Simulation summary

Compound, Symmetry, System, Theory, Calculated band-gap energy [eV], experimental value
BaZn2O3, No. 71, -, r2SCAN, 2.08, -
AgIn5Se8, P-42m, -, evGW0@r2SCAN, 1.21, "band gap 1.1 eV (polycrystal, UV-vis absorption edge)"
YHOS, No. 11, "(0 1 0)-oriented surface, slab thickness = 9.7 Å", HSE06, 3.91, -
Au8CuGe2, No. 12, "(0 1 0)-oriented surface, slab thickness = 10.6 Å", HISS, 0.00, -
LaPd4Al3, No. 12, -, PBEsol, 0.00, -
SrRuIrGa2, No. 119, "(1 0 0)-oriented surface, slab thickness = 6.4 Å", HSE03, 0.00, -
CsLaSTe, No. 160, "(11-20)-oriented surface, slab thickness = 11.2 Å", r2SCAN, 1.98, -
AgSnBi, I4mm, -, HISS, 0.00, -
LiLuSTe, P3m1, "(11-20) surface, 12.2 Å film", HISS+SOC, 2.94, -
BeZnSi2As4, No. 5, -, GLLB-SC, 1.81, -
KZrTe2, -, "(11-20) slab, with a thickness of about 8 Å, orientation given in the ordered crystal's own axes", vdW-DF-C09, 0.00, -
BaIn2Te4, No. 125, "(1 0 1)-oriented surface, slab thickness = 10.9 Å", HSE06, 1.81, -
BaPdAg2, No. 166, "(11-20)-oriented surface, slab thickness = 4.6 Å", HLE17, 0.00, -
ZrTi7O4, No. 156, -, PBEsol+DMFT, 0.00, -
Pd2AgSn4, R-3m, "(10-11) surface, 7.5 Å film", PBEsol, 0.00, -
AgSn2As3, Cc, "(010) surface, 19.2 Å film", PBEsol, 0.00, -
HfZrPtSe6, No. 8, "two-dimensional (2D) nanosheet, number of layers: 1", HSE12+SOC, 1.42, -
CoCu4Al5, No. 12, "(0 1 0)-oriented surface, slab thickness = 6.0 Å", HSE06, 0.00, -
TaNbP2, Pc, -, SCAN+rVV10, 0.00, -
Ti4InSnC2, No. 187, "(11-20)-oriented surface, slab thickness = 4.7 Å", HSE06, 0.00, -
CsTlTe, P3m1, -, r2SCAN, 1.87, -
HfTiBi, Pnma, -, HSE06, 0.00, -
SrLa5In4, No. 123, "(1 1 0)-oriented surface, slab thickness = 11.0 Å", r2SCAN+D3(BJ)-ATM+SOC, 0.00, -
Tl2InTiCl6, No. 148, -, rev-vdW-DF2+SOC, 0.00, -
Ti2V2Mn, No. 139, "(1 1 0)-oriented surface, slab thickness = 8.5 Å", HISS, 0.00, -
TaCrB4, No. 191, "(11-20)-oriented surface, slab thickness = 4.6 Å", HSE06, 0.00, -
BaSrRu2O6, No. 121, "(1 0 0)-oriented surface, slab thickness = 11.1 Å", PBEsol, 0.00, -
Pb4SSe2Te, No. 160, "(11-20)-oriented surface, slab thickness = 4.3 Å", HSE06, 2.14, -
Cs2BaSrTe2F2, No. 99, -, HSE06, 1.93, -
Zr2ZnAl, I4/mmm, "(100) surface, 8.6 Å film", PBEsol, 0.00, -
BaHOBr, No. 62, -, PBEsol, 4.31, -
CuIn2AsS2, I-4m2, "(100) surface, 4.1 Å film", HSE06, 1.77, -